At the PBEsol level, Ni5Pt3 (I-4m2, tetragonal) shows a net magnetization of 0.56 μB/atom. At the optB88-vdW level, TiCrIrZn (F-43m) (-3% uniaxial strain along [001]) shows a density of states within about 0.2 eV of the Fermi energy of 0.266 states/eV per atom, an average vF of 2.219 10⁵ m/s, a DOS spin polarization near EF of -63.87 % and a max. atomic spin moment ms of 2.762 μ_B. At the PBEsol level, Cu2C2N2SeS (P3m1, trigonal) shows a formation energy of 0.22 eV per atom. According to revTPSS, Ag3CuBr8 (R-3m, rhombohedral) has a density of states within about 0.4 eV of the Fermi energy of 0.860 states/eV per atom. According to MS1, PtAu2Cu4 (Cmmm, orthorhombic) has a density of states within about 0.2 eV of the Fermi energy of 0.339 states/eV per atom. According to LDA, W5CoRu5Pt (Imm2) (remark: doubtful: it includes the strain energy of another functional's geometry) has a formation energy of 0.00 eV per atom. At the PBEsol level, Hf2Ti2MoIr3 (I-4m2, tetragonal) ((001) biaxial strain, ε∥ = +1%, ε⊥ = 0) shows a strain energy per atom of 4.674 meV per atom and a mean in-plane stress (negative in compression) of 4.928 GPa. At the r2SCAN+D3(BJ) level, arsenic triselenide (C2/m, monoclinic) (pressurized to 4.5 GPa) shows a cell volume per atom of 21.4 Å^3/atom. Experiment gives As2Se3 (C2/m) at ambient pressure a volume of 23.13 Å³/atom (diffraction). At the HSE06 level, Ru4Ni5 (I4/mmm, tetragonal) (in the unit cell of Ru4Ir5) shows a density of states within about 0.2 eV of the Fermi energy of 0.453 states/eV per atom, a DOS spin polarization near EF of -49.93 % and a max. atomic spin moment ms of 2.127 μ_B. At the PBEsol level, K2Mg2SbBi (P4mm, tetragonal) shows a bulk elastic modulus of 23 GPa. According to r2SCAN+D3(BJ), antimony telluride (P2_1/m, monoclinic) (remark: doubtful: two programs disagree under rev-vdW-DF2) has a lattice constant a of 8.788 Å. At the mBJ level, Ba2MgN6C6O6 (R-3, rhombohedral) shows an effective mass of electrons of 2.00 m₀.